Relaxed structures from a DFT study of Ru on Bi's site in SrBi2Ta2O9 (Cmc21)

They can include metastable forms and reference structures, such as a clean host or a free molecule. Learned potentials proposed many of the starting structures, and made any amorphous part.

A periodic cell (Bi15O72RuSr8Ta16, charge -1), relaxed in r2SCAN with forces of up to 0.18 eV/Å left:
112
Lattice="0 0 -11.1166 0 11.1055 -5.5583 12.5713 -2.7764 0" pbc="T T T"
O 10.466 8.385 -15.518
O 1.681 8.344 -15.412
O 6.242 8.503 -15.124
O 8.632 4.536 -14.106
O 3.937 7.361 -14.116
Ta 10.476 4.174 -14.014
O 0.022 6.671 -14.042
Ta 2.107 6.934 -14.002
Sr 0.013 9.732 -13.998
Bi 4.999 9.597 -13.554
Bi 7.497 6.784 -13.528
Bi 4.99 3.889 -13.437
O 10.427 8.232 -12.752
O 10.467 2.686 -12.746
O 2.208 5.434 -12.731
O 1.692 2.707 -12.626
O 10.882 5.49 -12.623
O 1.7 8.256 -12.615
O 6.256 8.24 -12.367
O 6.273 5.442 -12.33
O 6.246 2.625 -12.206
O 8.634 1.016 -11.345
O 0.014 4.403 -11.315
O 8.624 6.561 -11.318
O 3.952 9.326 -11.321
O 0.007 9.963 -11.324
Sr 12.56 -1.422 -11.204
Ta 10.487 1.368 -11.239
O 3.924 3.568 -11.189
Ta 2.113 4.115 -11.221
Sr 0.002 6.919 -11.212
Ta 10.475 6.925 -11.241
Ta 2.1 9.702 -11.242
Bi 7.471 -1.089 -10.762
Bi 7.581 4.368 -10.753
Bi 5.026 7.155 -10.765
Ru 5.101 1.942 -10.492
O 2.014 0.023 -9.956
O 10.459 2.835 -9.962
O 2.132 5.602 -9.958
O 10.488 8.392 -9.966
O 10.876 0.034 -9.852
O 10.887 5.588 -9.857
O 1.695 8.364 -9.851
O 1.616 2.803 -9.841
O 6.221 0.284 -9.628
O 6.278 5.668 -9.558
O 6.3 8.444 -9.565
O 6.432 2.967 -9.402
O 3.941 1.684 -8.748
O 8.646 4.574 -8.569
O 3.946 7.297 -8.557
O 12.556 -1.639 -8.48
Ta 10.447 -1.381 -8.456
O 8.615 -0.988 -8.548
Ta 2.124 1.392 -8.483
O 12.57 3.889 -8.54
Ta 10.481 4.167 -8.451
Ta 2.102 6.936 -8.462
Sr 12.568 1.368 -8.413
Sr -0.001 9.713 -8.44
Bi 7.491 1.275 -8.056
Bi 5.059 4.06 -7.988
Bi 7.54 6.811 -7.976
Bi 5.025 9.55 -7.996
O 2.152 -0.1 -7.192
O 10.441 2.683 -7.18
O 2.108 5.466 -7.178
O 10.437 8.231 -7.196
O 10.846 -0.063 -7.055
O 1.772 2.7 -7.066
O 10.888 5.476 -7.066
O 1.679 8.254 -7.074
O 6.262 -0.069 -6.823
O 6.29 5.456 -6.801
O 6.259 8.201 -6.793
O 6.278 2.689 -6.746
O 0.015 4.38 -5.765
O 8.634 6.511 -5.786
O 12.551 7.16 -5.78
O 3.929 9.297 -5.782
Sr 0.014 1.382 -5.679
Ta 10.46 1.362 -5.668
O 3.966 3.814 -5.737
Ta 2.117 4.141 -5.673
Sr 0.007 6.904 -5.651
Ta 10.477 6.921 -5.682
Ta 2.09 9.682 -5.679
O 8.63 0.992 -5.649
Bi 7.55 -1.135 -5.216
Bi 5.013 1.595 -5.194
Bi 7.526 4.368 -5.169
Bi 5.004 7.155 -5.191
O 2.115 0.061 -4.402
O 10.504 2.848 -4.399
O 2.107 5.609 -4.387
O 10.923 0.034 -4.287
O 1.701 2.805 -4.293
O 10.893 5.586 -4.287
O 6.254 0.129 -4.034
O 6.279 5.7 -4.012
O 6.261 2.898 -3.939
O 8.644 -1.006 -3.061
O 0.013 1.12 -2.957
O 3.941 1.763 -2.996
Ta 10.473 -1.378 -2.907
Ta 2.09 1.382 -2.891
Sr 0.013 4.16 -2.879
Bi 7.486 1.253 -2.371
O 2.118 -0.106 -1.63
O 10.883 -0.071 -1.508
O 6.303 -0.18 -1.321

A periodic cell (Bi15O72RuSr8Ta16, charge +1, atomic moments summing to 1.9 μB), relaxed in r2SCAN with forces of up to 0.42 eV/Å left:
112
Lattice="0 0 -11.1166 0 11.1055 -5.5583 12.5713 -2.7764 0" pbc="T T T"
O 10.485 8.378 -15.502
O 1.7 8.335 -15.417
O 6.231 8.544 -15.112
O 8.636 4.549 -14.095
O 3.944 7.371 -14.094
Ta 10.483 4.172 -14.013
O 0.034 6.659 -14.034
Ta 2.102 6.924 -13.991
Sr 0.013 9.726 -14.015
Bi 7.505 6.778 -13.516
Bi 4.919 9.512 -13.473
Bi 5.01 3.887 -13.438
O 10.491 2.691 -12.734
O 2.268 5.417 -12.727
O 10.425 8.262 -12.741
O 1.703 2.706 -12.638
O 10.884 5.502 -12.635
O 1.697 8.255 -12.621
O 6.284 5.414 -12.318
O 6.257 8.223 -12.329
O 6.226 2.584 -12.139
O 8.638 0.992 -11.363
O 0.07 4.407 -11.321
O 8.624 6.553 -11.328
Ta 10.482 6.936 -11.252
O 3.953 9.306 -11.329
O 0.013 9.97 -11.332
Sr 12.561 -1.441 -11.222
Ta 10.464 1.356 -11.25
O 3.937 3.407 -11.16
Ta 2.063 4.103 -11.218
Sr 12.564 4.148 -11.218
Ta 2.091 9.698 -11.242
Bi 7.421 -1.115 -10.811
Bi 7.622 4.433 -10.744
Bi 5.019 7.119 -10.718
Ru 5.139 1.934 -10.498
O 2.027 0.021 -9.964
O 10.483 2.818 -9.963
O 2.188 5.573 -9.962
O 10.467 8.384 -9.95
O 10.909 0.025 -9.87
O 10.884 5.586 -9.872
O 1.713 8.355 -9.859
O 6.156 0.43 -9.781
O 1.612 2.794 -9.842
O 6.284 3.045 -9.472
O 6.313 5.698 -9.538
O 6.3 8.444 -9.549
O 3.949 1.746 -8.848
O 8.611 -0.932 -8.567
O 8.638 4.541 -8.571
O 0.021 6.673 -8.558
Ta 10.434 -1.363 -8.472
O 0.028 1.135 -8.468
Ta 2.097 1.384 -8.493
Ta 10.483 4.172 -8.465
Ta 2.1 6.934 -8.459
O 3.96 7.283 -8.55
Sr 0 4.155 -8.424
Sr -0.001 9.712 -8.441
Bi 7.549 6.821 -7.963
Bi 4.986 9.535 -7.99
Bi 7.525 1.265 -7.906
Bi 5.006 4.123 -7.85
O 2.205 -0.1 -7.207
O 10.481 2.699 -7.187
O 2.121 5.452 -7.184
O 10.425 8.248 -7.175
O 10.873 -0.054 -7.081
O 1.81 2.698 -7.073
O 10.876 5.489 -7.081
O 1.696 8.246 -7.078
O 6.254 -0.101 -6.84
O 6.289 5.496 -6.76
O 6.282 8.236 -6.774
O 6.264 2.707 -6.734
O 8.615 1.03 -5.838
O 0.012 4.372 -5.765
O 12.557 7.141 -5.778
O 3.936 9.308 -5.797
Sr 0.004 1.387 -5.683
Ta 10.477 1.371 -5.688
O 3.979 3.836 -5.718
Ta 2.108 4.145 -5.663
O 8.63 6.512 -5.736
Sr 0.005 6.911 -5.661
Ta 10.478 6.914 -5.677
Ta 2.091 9.677 -5.677
Bi 7.52 -1.204 -5.221
Bi 4.995 7.18 -5.173
Bi 4.998 1.6 -5.148
Bi 7.541 4.396 -5.126
O 2.116 0.058 -4.413
O 10.482 2.829 -4.395
O 2.107 5.606 -4.384
O 10.864 0.033 -4.313
O 1.702 2.8 -4.304
O 10.902 5.567 -4.295
O 6.271 0.123 -4.056
O 6.25 5.697 -3.971
O 6.271 2.889 -3.895
O 8.628 -0.97 -3.018
O -0.001 1.134 -2.973
O 3.94 1.754 -3.009
Ta 10.465 -1.38 -2.903
Ta 2.084 1.373 -2.894
Sr 0.001 4.146 -2.895
Bi 7.499 1.201 -2.401
O 2.1 -0.111 -1.641
O 10.902 -0.057 -1.52
O 6.262 -0.171 -1.343

A periodic cell (Bi15O72RuSr8Ta16, charge +1, atomic moments summing to 3.7 μB), relaxed in r2SCAN with forces of up to 0.19 eV/Å left:
112
Lattice="0 0 -11.1166 0 11.1055 -5.5583 12.5713 -2.7764 0" pbc="T T T"
O 10.498 8.382 -15.5
O 1.695 8.331 -15.42
O 6.231 8.525 -15.111
O 8.636 4.544 -14.096
O 3.943 7.359 -14.095
Ta 10.483 4.17 -14.01
O 0.029 6.662 -14.033
Ta 2.1 6.927 -13.995
Sr 0.009 9.719 -14.017
Bi 7.502 6.747 -13.501
Bi 4.924 9.511 -13.486
Bi 4.997 3.894 -13.441
O 10.486 2.689 -12.734
O 2.252 5.419 -12.728
O 10.422 8.26 -12.743
O 1.695 2.709 -12.638
O 10.883 5.503 -12.636
O 1.697 8.258 -12.623
O 6.279 5.386 -12.304
O 6.256 8.219 -12.331
O 6.129 2.487 -12.134
O 8.636 0.985 -11.363
O 0.054 4.409 -11.317
O 8.631 6.538 -11.301
Ta 10.487 6.936 -11.251
O 3.951 9.308 -11.333
O 0.017 9.98 -11.344
Sr 12.552 -1.437 -11.233
Ta 10.46 1.359 -11.245
O 3.921 3.439 -11.158
Ta 2.052 4.11 -11.218
Sr 12.568 4.149 -11.224
Ta 2.092 9.702 -11.242
Bi 7.428 -1.133 -10.807
Bi 7.638 4.436 -10.662
Bi 5.016 7.136 -10.715
Ru 5.098 1.911 -10.529
O 2 0.007 -9.962
O 10.465 2.824 -9.961
O 2.176 5.579 -9.963
O 10.468 8.386 -9.951
O 10.903 0.022 -9.865
O 10.919 5.592 -9.877
O 1.714 8.357 -9.862
O 6.169 0.401 -9.794
O 1.601 2.795 -9.846
O 6.293 8.469 -9.556
O 6.312 5.731 -9.519
O 6.398 3.068 -9.351
O 3.943 1.706 -8.954
O 8.598 -0.953 -8.558
O 8.675 4.622 -8.58
O 0.02 6.668 -8.561
Ta 10.414 -1.363 -8.469
O 0.044 1.136 -8.454
Ta 2.058 1.373 -8.501
Ta 10.51 4.181 -8.465
Ta 2.102 6.934 -8.459
O 3.958 7.286 -8.549
Sr 12.569 1.378 -8.418
Sr 0.007 9.72 -8.445
Bi 4.975 9.533 -7.991
Bi 7.494 1.296 -7.942
Bi 5.066 4.145 -7.875
Bi 7.571 6.85 -7.943
O 2.219 -0.097 -7.213
O 10.474 2.707 -7.188
O 2.119 5.456 -7.184
O 10.416 8.254 -7.176
O 10.869 -0.056 -7.085
O 1.849 2.694 -7.083
O 10.894 5.492 -7.077
O 1.687 8.246 -7.081
O 6.236 -0.092 -6.854
O 6.319 5.495 -6.758
O 6.263 8.226 -6.771
O 6.266 2.707 -6.698
O 8.616 1.032 -5.824
O 0.016 4.365 -5.779
O 12.553 7.147 -5.783
O 3.93 9.3 -5.792
Sr 0.007 1.396 -5.68
Ta 10.471 1.371 -5.692
O 3.988 3.853 -5.691
Ta 2.124 4.146 -5.664
O 8.636 6.518 -5.746
Sr 0.006 6.904 -5.656
Ta 10.485 6.915 -5.676
Ta 2.087 9.673 -5.684
Bi 7.511 -1.191 -5.248
Bi 4.994 7.164 -5.168
Bi 4.989 1.607 -5.145
Bi 7.546 4.383 -5.111
O 2.108 0.061 -4.412
O 10.487 2.83 -4.396
O 2.1 5.606 -4.385
O 10.872 0.036 -4.315
O 1.701 2.8 -4.308
O 10.899 5.568 -4.294
O 6.277 0.139 -4.068
O 6.248 5.685 -3.965
O 6.272 2.89 -3.875
O 12.564 -1.637 -2.969
O 8.632 -0.946 -3.034
O 3.933 1.761 -3.009
Ta 10.468 -1.376 -2.908
Ta 2.085 1.378 -2.894
Sr -0.001 4.149 -2.9
Bi 7.514 1.162 -2.423
O 2.096 -0.111 -1.642
O 10.895 -0.054 -1.521
O 6.298 -0.213 -1.363

A periodic cell (Bi15O72RuSr8Ta16, charge +3), relaxed in r2SCAN with forces of up to 0.17 eV/Å left:
112
Lattice="0 0 -11.1166 0 11.1055 -5.5583 12.5713 -2.7764 0" pbc="T T T"
O 10.412 8.408 -15.514
O 1.693 8.37 -15.409
O 6.308 8.417 -15.118
O 8.594 4.551 -14.095
O 3.949 7.384 -14.114
Ta 10.435 4.211 -14.001
O 0.029 6.697 -14.029
Ta 2.081 6.971 -14.003
Sr 12.569 6.998 -14.002
Bi 7.528 6.763 -13.499
Bi 4.944 9.495 -13.483
O 10.483 2.748 -12.692
O 2.262 5.477 -12.704
O 10.436 8.311 -12.72
O 1.843 2.796 -12.586
O 10.826 5.556 -12.631
O 1.699 8.302 -12.622
O 6.378 2.68 -12.367
O 6.242 5.401 -12.376
O 6.251 8.215 -12.311
O 8.575 6.614 -11.358
O 3.932 9.401 -11.372
O 8.505 1.119 -11.264
O 12.521 7.167 -11.277
Sr 12.563 -1.4 -11.208
Ta 10.303 1.409 -11.224
Ta 1.86 4.243 -11.222
Sr 12.486 4.282 -11.218
O 0.05 4.501 -11.241
Ta 10.446 6.981 -11.229
Ta 2.056 9.732 -11.227
O 4.086 1.538 -11.106
Ru 5.723 1.448 -11.033
Bi 7.567 4.413 -10.79
Bi 7.599 -1.355 -10.725
Bi 4.967 7.119 -10.714
O 2.325 5.624 -9.959
O 2.076 0.052 -9.882
O 10.852 0.1 -9.877
O 10.455 2.873 -9.939
O 1.691 8.381 -9.864
O 10.447 8.437 -9.925
O 6.354 2.727 -9.769
O 1.843 2.868 -9.843
O 10.801 5.629 -9.838
O 6.325 0.18 -9.734
O 6.244 5.638 -9.596
O 6.252 8.431 -9.555
O 12.512 -1.55 -8.561
O 8.593 -0.988 -8.635
O 0.035 6.695 -8.573
Ta 10.486 -1.347 -8.467
Ta 10.425 4.207 -8.451
O 8.579 4.542 -8.508
O 3.935 7.475 -8.516
Ta 2.158 1.435 -8.42
Sr 12.512 1.398 -8.382
Ta 2.046 6.983 -8.434
Sr 12.56 7.004 -8.432
O 3.947 1.764 -8.143
Bi 7.487 6.749 -7.988
Bi 4.917 9.459 -7.967
Bi 7.593 1.192 -7.945
Bi 4.931 3.889 -7.863
O 10.468 2.74 -7.157
O 2.129 5.495 -7.182
O 10.435 8.292 -7.157
O 1.986 -0.042 -7.144
O 10.805 -0.007 -7.069
O 1.613 2.76 -7.064
O 10.879 5.525 -7.077
O 1.667 8.302 -7.068
O 6.297 -0.127 -6.823
O 6.349 2.699 -6.777
O 6.212 5.482 -6.761
O 6.288 8.292 -6.77
O 8.583 1.051 -5.761
O 3.939 3.767 -5.831
O 8.596 6.555 -5.77
O 3.919 9.287 -5.803
Sr 12.548 -1.383 -5.657
Ta 10.435 1.403 -5.664
O 12.567 1.662 -5.719
Ta 2.047 4.162 -5.673
Ta 10.458 6.937 -5.674
O 12.553 7.197 -5.726
Sr 12.553 4.185 -5.639
Ta 2.078 9.744 -5.648
Bi 5.01 1.495 -5.265
Bi 7.562 4.38 -5.288
Bi 7.516 -1.288 -5.233
Bi 4.968 7.168 -5.201
O 2.043 0.069 -4.357
O 10.455 2.849 -4.356
O 2.139 5.617 -4.375
O 10.846 0.067 -4.291
O 1.691 2.834 -4.285
O 10.862 5.601 -4.286
O 6.295 0.092 -4.051
O 6.323 2.848 -4.035
O 6.196 5.563 -3.99
O 3.958 1.753 -3.129
O 8.602 -0.942 -2.968
O 12.558 -1.533 -2.883
Ta 10.466 -1.339 -2.872
Ta 2.131 1.425 -2.886
Sr 12.525 1.409 -2.937
Bi 7.615 1.189 -2.67
Bi 5.122 4.046 -2.668
O 2.098 -0.046 -1.597
O 10.835 0.031 -1.482
O 6.312 0.097 -1.176

A periodic cell (Bi15O72RuSr8Ta16, charge +3, atomic moments summing to 1.8 μB), relaxed in r2SCAN with forces of up to 0.15 eV/Å left:
112
Lattice="0 0 -11.1166 0 11.1055 -5.5583 12.5713 -2.7764 0" pbc="T T T"
O 10.401 8.411 -15.514
O 1.672 8.374 -15.408
O 6.302 8.349 -15.092
O 8.588 4.545 -14.11
O 3.933 7.374 -14.135
Ta 10.429 4.21 -13.997
O 0.009 6.692 -14.024
Ta 2.073 6.972 -14.006
Sr 12.569 6.997 -14.002
Bi 7.484 6.773 -13.551
Bi 4.947 9.529 -13.522
O 10.444 2.744 -12.682
O 2.23 5.486 -12.697
O 10.439 8.304 -12.716
O 1.843 2.801 -12.591
O 10.812 5.547 -12.624
O 1.697 8.308 -12.624
O 6.41 2.733 -12.482
O 6.218 5.454 -12.363
O 6.236 8.225 -12.32
O 3.928 9.425 -11.365
O 8.581 6.603 -11.308
O 12.513 7.168 -11.289
Sr 12.544 -1.386 -11.212
O 8.422 1.186 -11.161
Ta 10.239 1.419 -11.205
Ta 1.847 4.237 -11.221
Sr 12.496 4.268 -11.22
O 0.031 4.471 -11.242
Ta 10.474 6.986 -11.222
Ta 2.065 9.734 -11.23
O 4.319 1.641 -11.1
Ru 6.009 1.467 -11.025
Bi 7.64 4.545 -10.816
Bi 7.591 -1.4 -10.659
Bi 4.969 7.119 -10.737
O 2.293 5.624 -9.954
O 2.083 0.054 -9.877
O 10.803 0.105 -9.873
O 10.456 2.88 -9.941
O 1.681 8.384 -9.866
O 10.464 8.436 -9.922
O 6.532 2.68 -9.754
O 1.837 2.865 -9.84
O 10.828 5.63 -9.842
O 6.249 0.039 -9.673
O 6.247 5.647 -9.6
O 6.24 8.429 -9.55
O 12.502 -1.55 -8.573
O 8.581 -1.041 -8.589
O 0.019 6.699 -8.567
Ta 10.495 -1.355 -8.458
O 8.602 4.602 -8.545
O 3.925 7.481 -8.493
Ta 2.171 1.437 -8.428
Sr 12.507 1.403 -8.393
Ta 10.444 4.217 -8.447
Ta 2.045 6.996 -8.432
Sr 12.565 7.019 -8.428
O 3.953 1.762 -8.127
Bi 7.49 6.755 -7.97
Bi 7.605 1.131 -7.919
Bi 4.945 3.892 -7.868
Bi 4.925 9.459 -7.93
O 10.447 2.744 -7.159
O 2.102 5.509 -7.177
O 10.422 8.292 -7.159
O 1.975 -0.03 -7.14
O 10.805 -0.008 -7.072
O 1.605 2.764 -7.072
O 10.884 5.531 -7.07
O 1.65 8.313 -7.069
O 6.27 -0.137 -6.801
O 6.354 2.68 -6.801
O 6.212 5.468 -6.763
O 6.28 8.278 -6.737
O 3.933 3.79 -5.87
O 8.583 1.04 -5.774
O 8.593 6.563 -5.771
O 3.908 9.259 -5.793
Sr 12.557 -1.379 -5.652
Ta 10.446 1.405 -5.664
O 12.552 1.66 -5.727
Ta 2.044 4.163 -5.681
Ta 10.459 6.94 -5.671
O 12.548 7.215 -5.72
Sr 12.555 4.185 -5.637
Ta 2.077 9.751 -5.644
Bi 5.003 1.472 -5.307
Bi 7.562 4.368 -5.28
Bi 7.507 -1.33 -5.233
Bi 4.942 7.12 -5.197
O 2.01 0.071 -4.351
O 10.441 2.841 -4.353
O 2.118 5.618 -4.38
O 10.845 0.07 -4.291
O 1.692 2.838 -4.29
O 10.856 5.6 -4.285
O 6.289 0.093 -4.075
O 6.308 2.834 -4.081
O 6.203 5.551 -3.987
O 3.956 1.746 -3.144
O 8.593 -0.96 -3.034
O 12.545 -1.507 -2.858
Ta 10.455 -1.337 -2.869
Ta 2.136 1.428 -2.883
Sr 12.517 1.403 -2.923
Bi 7.62 1.196 -2.754
Bi 5.111 3.979 -2.632
O 2.101 -0.043 -1.595
O 10.751 0.039 -1.472
O 6.4 0.096 -1.21

A periodic cell (Bi15O72RuSr8Ta16, atomic moments summing to 1 μB), relaxed in r2SCAN with forces of up to 0.55 eV/Å left:
112
Lattice="0 0 -11.1166 0 11.1055 -5.5583 12.5713 -2.7764 0" pbc="T T T"
O 10.483 8.388 -15.512
O 1.685 8.338 -15.417
O 6.237 8.528 -15.112
O 8.633 4.542 -14.1
O 3.938 7.376 -14.102
Ta 10.48 4.175 -14.011
O 0.028 6.67 -14.031
Ta 2.102 6.934 -13.995
Sr 0.01 9.731 -14.007
Bi 7.502 6.774 -13.514
Bi 4.957 9.547 -13.494
Bi 5.005 3.879 -13.422
O 10.42 8.246 -12.75
O 10.478 2.689 -12.743
O 2.239 5.43 -12.725
O 1.693 2.711 -12.633
O 10.882 5.498 -12.627
O 1.697 8.261 -12.617
O 6.28 5.423 -12.314
O 6.255 8.227 -12.345
O 6.232 2.598 -12.147
O 8.647 0.994 -11.367
O 0.033 4.407 -11.321
O 8.623 6.548 -11.313
O 3.952 9.319 -11.33
O 0.011 9.973 -11.331
Sr 12.562 -1.429 -11.214
Ta 10.484 1.364 -11.244
O 3.923 3.51 -11.168
Ta 2.094 4.108 -11.216
Sr 12.568 4.144 -11.212
Ta 10.474 6.931 -11.245
Ta 2.093 9.704 -11.24
Bi 7.439 -1.094 -10.78
Bi 7.589 4.388 -10.722
Bi 5.029 7.139 -10.731
Ru 5.114 1.892 -10.529
O 1.999 0.014 -9.958
O 10.465 2.829 -9.962
O 2.145 5.593 -9.956
O 10.473 8.395 -9.963
O 10.895 0.031 -9.856
O 10.886 5.591 -9.861
O 1.703 8.362 -9.855
O 1.609 2.803 -9.842
O 6.228 0.397 -9.711
O 6.304 8.451 -9.552
O 6.29 5.686 -9.534
O 6.343 2.982 -9.42
O 3.937 1.706 -8.866
O 8.609 -0.963 -8.57
O 8.637 4.555 -8.565
O 3.952 7.29 -8.55
Ta 10.433 -1.369 -8.463
O 0.016 1.142 -8.464
Ta 2.104 1.387 -8.495
Ta 10.48 4.168 -8.455
O 0.003 6.671 -8.541
Ta 2.101 6.934 -8.459
Sr 12.57 1.374 -8.417
Sr 12.569 6.935 -8.439
Bi 7.484 1.3 -8.019
Bi 7.551 6.82 -7.961
Bi 5.003 9.544 -7.997
Bi 5.048 4.104 -7.925
O 2.191 -0.093 -7.201
O 10.452 2.687 -7.181
O 2.121 5.464 -7.177
O 10.42 8.241 -7.19
O 10.848 -0.059 -7.064
O 1.812 2.702 -7.076
O 10.874 5.481 -7.071
O 1.684 8.253 -7.077
O 6.264 -0.074 -6.842
O 6.291 5.481 -6.775
O 6.273 8.225 -6.78
O 6.271 2.707 -6.73
O 0.023 4.372 -5.773
O 8.628 6.519 -5.761
O 12.547 7.152 -5.788
O 3.93 9.306 -5.783
O 8.623 1.004 -5.69
Sr 0.012 1.391 -5.683
Ta 10.462 1.366 -5.671
O 3.979 3.831 -5.722
Ta 2.116 4.145 -5.666
Sr 0.004 6.906 -5.656
Ta 10.477 6.92 -5.679
Ta 2.089 9.679 -5.681
Bi 7.543 -1.146 -5.221
Bi 5.004 1.609 -5.166
Bi 4.999 7.175 -5.176
Bi 7.531 4.38 -5.139
O 2.116 0.062 -4.406
O 10.508 2.845 -4.398
O 2.106 5.606 -4.38
O 10.914 0.036 -4.296
O 1.703 2.802 -4.299
O 10.896 5.582 -4.289
O 6.261 0.13 -4.043
O 6.262 5.702 -3.985
O 6.268 2.896 -3.908
O 8.641 -0.958 -3.043
O 0.005 1.122 -2.96
O 3.941 1.764 -2.995
Ta 10.475 -1.374 -2.906
Ta 2.089 1.38 -2.889
Sr 0.011 4.158 -2.884
Bi 7.497 1.217 -2.387
O 2.11 -0.106 -1.633
O 10.898 -0.066 -1.513
O 6.281 -0.177 -1.334

A periodic cell (Bi15O72RuSr8Ta16, charge +2, atomic moments summing to 2.8 μB), relaxed in r2SCAN with forces of up to 0.40 eV/Å left:
112
Lattice="0 0 -11.1166 0 11.1055 -5.5583 12.5713 -2.7764 0" pbc="T T T"
O 10.49 8.383 -15.494
O 1.701 8.334 -15.42
O 6.23 8.537 -15.104
O 8.635 4.549 -14.103
O 3.943 7.369 -14.087
Ta 10.486 4.17 -14.01
O 0.03 6.663 -14.036
Ta 2.096 6.929 -13.99
Sr 0.008 9.718 -14.022
Bi 7.495 6.774 -13.531
Bi 4.913 9.497 -13.471
Bi 5.001 3.893 -13.443
O 10.488 2.687 -12.736
O 2.259 5.418 -12.731
O 10.414 8.262 -12.741
O 1.713 2.709 -12.64
O 10.881 5.501 -12.637
O 1.693 8.262 -12.621
O 6.293 5.391 -12.323
O 6.256 8.213 -12.321
O 6.129 2.482 -12.115
O 8.636 0.97 -11.378
O 0.066 4.404 -11.316
O 8.633 6.516 -11.304
Ta 10.509 6.941 -11.252
O 3.955 9.302 -11.323
O 0.006 9.978 -11.338
Sr 12.557 -1.438 -11.233
Ta 10.456 1.356 -11.248
Ta 2.052 4.11 -11.218
Sr 12.564 4.146 -11.221
Ta 2.098 9.7 -11.242
O 3.941 3.439 -11.141
Bi 7.411 -1.138 -10.833
Bi 7.686 4.527 -10.73
Bi 5.013 7.111 -10.705
Ru 5.165 1.986 -10.478
O 2.015 0.014 -9.966
O 10.471 2.819 -9.966
O 2.18 5.581 -9.966
O 10.455 8.387 -9.951
O 10.902 0.019 -9.867
O 10.902 5.59 -9.875
O 1.713 8.358 -9.862
O 6.154 0.444 -9.818
O 1.612 2.793 -9.848
O 6.267 3.04 -9.479
O 6.326 5.705 -9.529
O 6.294 8.446 -9.546
O 3.957 1.73 -8.955
O 8.648 4.575 -8.594
O 0.017 6.673 -8.557
Ta 10.414 -1.357 -8.468
O 8.597 -0.923 -8.532
O 0.051 1.137 -8.452
Ta 2.059 1.373 -8.502
Ta 10.499 4.175 -8.466
Ta 2.098 6.936 -8.462
O 3.963 7.276 -8.545
Sr -0.001 4.157 -8.432
Sr 0.004 9.715 -8.44
Bi 4.966 9.52 -7.989
Bi 7.547 1.241 -7.876
Bi 7.56 6.832 -7.933
Bi 4.982 4.158 -7.76
O 2.225 -0.1 -7.215
O 10.48 2.703 -7.191
O 2.127 5.451 -7.192
O 10.413 8.257 -7.173
O 10.882 -0.054 -7.086
O 1.86 2.695 -7.083
O 10.871 5.493 -7.082
O 1.692 8.246 -7.082
O 6.253 -0.111 -6.839
O 6.276 8.238 -6.759
O 6.257 2.707 -6.738
O 6.284 5.512 -6.736
O 8.619 1.033 -5.857
O 0.021 4.37 -5.782
O 12.55 7.143 -5.781
O 3.935 9.311 -5.798
Sr 0.012 1.395 -5.682
Ta 10.485 1.371 -5.692
O 3.99 3.88 -5.712
Ta 2.098 4.153 -5.661
O 8.626 6.515 -5.737
Sr 0.002 6.917 -5.66
Ta 10.48 6.916 -5.673
Ta 2.088 9.673 -5.683
Bi 7.507 -1.238 -5.237
Bi 4.985 7.178 -5.162
Bi 5.003 1.584 -5.13
Bi 7.553 4.39 -5.098
O 2.105 0.061 -4.416
O 10.486 2.827 -4.4
O 2.101 5.609 -4.386
O 10.868 0.038 -4.319
O 1.709 2.804 -4.309
O 10.896 5.567 -4.297
O 6.285 0.121 -4.071
O 6.242 5.693 -3.96
O 6.273 2.888 -3.876
O 12.563 -1.634 -2.974
O 8.633 -0.933 -3.016
O 3.94 1.751 -3.015
Ta 10.476 -1.378 -2.903
Ta 2.087 1.373 -2.894
Sr 0.002 4.148 -2.89
Bi 7.537 1.13 -2.433
O 2.096 -0.109 -1.643
O 10.905 -0.052 -1.522
O 6.283 -0.207 -1.365
